Computed values

We ran HSE06@PBE on Zn$_6$SeTe$_5$ in No. 156 (-1% [1$\bar{1}$00] uniaxial strain) and found that its theoretical energy band gap is 1.51 eV.
When ordered HfGe$_{0.5}$Si$_{0.5}$O$_4$ in No. 65 is calculated with HSE06@PBE, the theoretical energy band gap is 3.31 eV.
We ran PBE0 on Ga$_3$B$_2$N$_5$ in No. 119 and found that its theoretical energy band gap is 5.03 eV.
We ran DFT-r2SCAN on SnInCu$_6$ in No. 123 and found that its theoretical energy band gap is 0.00 eV.
When CuNi$_2$Co$_2$ in No. 160 ((0001) plane strained biaxially by +1.5%) is calculated with DFT-PBE, the theoretical energy band gap is 0.00 eV.
We ran PBE0@PBE on ordered CdSe$_{0.5}$Te$_{0.5}$ in No. 160 and found that its theoretical energy band gap is 1.61 eV.
When ordered Ge$_{0.625}$Si$_{0.375}$ in No. 156 (-1.2% [0001] uniaxial strain) is calculated with DFT-r2SCAN, the theoretical energy band gap is 0.51 eV.
We ran PBE0@PBE on Li$_3$AlAs$_2$Mo$_2$O$_{14}$ in No. 2 (-2.4% [001] uniaxial strain) and found that its theoretical energy band gap is 5.46 eV.
When SiO$_2$ in No. 141 ((100) plane strained biaxially by +1.5%) is calculated with revPBE, the theoretical energy band gap is 5.48 eV. Measurements on unstrained SiO2 (amorphous) find a band gap of 9.1 eV.
When monoclinic NbAlO$_4$ (uniaxial ε_[100] = +1%, ε$_⊥$ = 0) is calculated with DFT-PBE, the theoretical energy band gap is 3.65 eV.
We ran SCAN on ordered In$_{0.5}$Al$_{0.5}$Sb in No. 156 and found that its theoretical energy band gap is 0.55 eV.
We ran DFT-HSE06 on Re$_2$KS$_6$ in No. 227 and found that its theoretical energy band gap is 0.00 eV.
When PtRu in No. 123 ((001) plane strained biaxially by +0.8%) is calculated with rSCAN, the theoretical energy band gap is 0.00 eV.
When ZnSnO$_2$ in No. 99 is calculated with HSE06@PBE, the theoretical energy band gap is 2.23 eV.
When Al$_4$Ti$_3$Nb in No. 47 (in the NbTi$_3$Si$_4$ lattice) is calculated with DFT-PBEsol, the theoretical energy band gap is 0.00 eV.
When AlScLu$_2$O$_6$ in No. 123 is calculated with DFT-PBE, the theoretical energy band gap is 2.70 eV.
We ran HSE06@PBE on ordered MoSe$_{1.5}$Te$_{0.5}$ in No. 156 (P3m1 chemical order, 15% hetero-pairs) and found that its theoretical energy band gap is 0.81 eV. In experiments on MoSe1.5Te0.5 (alloy, P63/mmc), the optical gap is 1.42 eV (1 layer, photoluminescence peak).
We ran DFT-r2SCAN on nichromite (Cr$_2$NiO$_4$) (+4.5% (001) biaxial strain, out-of-plane dimension fixed) and found that its theoretical energy band gap is 0.00 eV. Measurements on unstrained Cr2NiO4 (spinel, Fd-3m) find an optical gap of 1.8 eV (ceramic, 298 K, UV-Vis absorption).
We ran HSE06@PBE on Pb2ZrSnSe6 in Cm and found that its theoretical energy band gap is 1.38 eV.
We ran r2SCAN+D3(BJ) on Al$_2$Ga in No. 15 and found that its theoretical energy band gap is 0.00 eV.
When 4H-SiC (+0.8% [1$\bar{1}$00] uniaxial strain) is calculated with PW91, the theoretical energy band gap is 2.21 eV. Experiment gives unstrained SiC (4H, P63mc) a band gap of 3.2 eV (298 K).
We ran HSE06@PBE on GeSi3 in Pmn21 and found that its theoretical energy band gap is 1.10 eV.
We ran GW (G0W0@PBE) on 2H-LiNbS2 in P63/mmc and found that its theoretical energy band gap is 1.06 eV.
When InZn in No. 12 is calculated with DFT-PBE, the theoretical energy band gap is 0.00 eV.